tetragonal TiPt6Pd [P4/mmm, tetragonal], (001) biaxial strain, ε = -1% | r²SCAN | cell length a: 5.502 Å | c: 3.956 Å | density ρ: 18.37 g/cm3 | mean nearest-neighbour distance: 2.729 Å | minimum distance from Ti to its nearest neighbors: 2.751 Å | distance from Ti to its farthest first-shell neighbor: 2.753 Å
trigonal In4Al2P3Sb3 [P3m1, trigonal], +1.6% uniaxial deformation along [11-20] | r²SCAN | cell length a: 4.313 Å | c: 21.11 Å | density ρ: 4.693 g/cm3 | mean nearest-neighbour distance: 2.574 Å | minimum distance from Al to its nearest neighbors: 2.364 Å | distance from Al to its farthest first-shell neighbor: 2.671 Å
Ba2Bi3 [Immm], +2% biaxial strain in the (001) plane | r²SCAN | cell length a: 4.905 Å | b lattice parameter: 8.141 Å | c: 10.16 Å | density ρ: 7.379 g/cm3 | mean nearest-neighbour distance: 3.495 Å | minimum distance from Ba to its nearest neighbors: 3.697 Å; vs expt.: Ba2Bi3 (Immm): a = 4.819, b = 7.989, c = 9.982 Å (293 K, diffraction, on the paper's own axes)
tetragonal TiPd7 [I4/mmm, tetragonal] | r²SCAN | cell length a: 3.902 Å | c: 15.61 Å | density ρ: 11.08 g/cm3 | mean nearest-neighbour distance: 2.724 Å | minimum distance from Ti to its nearest neighbors: 2.712 Å | distance from Ti to its farthest first-shell neighbor: 2.759 Å
monoclinic NiRhCu8 [P2/m, monoclinic] | r²SCAN | cell length a: 4.383 Å | b lattice parameter: 2.557 Å | c: 10.45 Å | density ρ: 9.581 g/cm3 | mean nearest-neighbour distance: 2.516 Å | interaxial angle β in the conventional cell: 97.30 deg
InGa2N2As [Imm2] | r²SCAN | cell length a: 3.487 Å | b lattice parameter: 3.629 Å | c: 15.14 Å | density ρ: 6.193 g/cm3 | mean nearest-neighbour distance: 2.103 Å | minimum distance from As to its nearest neighbors: 2.364 Å
ScRh2Ge2 [I4/mmm] | r²SCAN | cell length a: 4.037 Å | c: 10.16 Å | density ρ: 7.941 g/cm3 | mean nearest-neighbour distance: 2.554 Å | average distance from Sc to its 16 nearest neighbors: 3.173 Å
Cd4SSeTe2 [P3m1] | r²SCAN | cell length a: 4.444 Å | c: 14.51 Å | density ρ: 5.459 g/cm3 | mean nearest-neighbour distance: 2.682 Å
tetragonal Na4OBrI [I4mm, tetragonal] | HSE06 | cell length a: 4.588 Å | c: 15.58 Å | density ρ: 3.187 g/cm3 | mean nearest-neighbour distance: 2.525 Å
cubic CaYZn4 [F-43m, cubic] | r²SCAN | cell length a: 7.708 Å | density ρ: 5.663 g/cm3 | mean nearest-neighbour distance: 2.870 Å
rhombohedral BeHgZn2S4 [R3m, rhombohedral], +0.75% uniaxial deformation along [1-100] | r²SCAN | cell length a: 3.802 Å | c: 37.99 Å | density ρ: 4.933 g/cm3 | mean nearest-neighbour distance: 2.266 Å | minimum distance from S to its nearest neighbors: 2.078 Å | distance from S to its farthest first-shell neighbor: 2.526 Å
rhombohedral KNaPb2Br6 [R3, rhombohedral] | r²SCAN | cell length a: 7.790 Å | c: 20.60 Å | density ρ: 4.399 g/cm3 | mean nearest-neighbour distance: 3.030 Å | average distance from Pb to its 6 nearest neighbors: 3.040 Å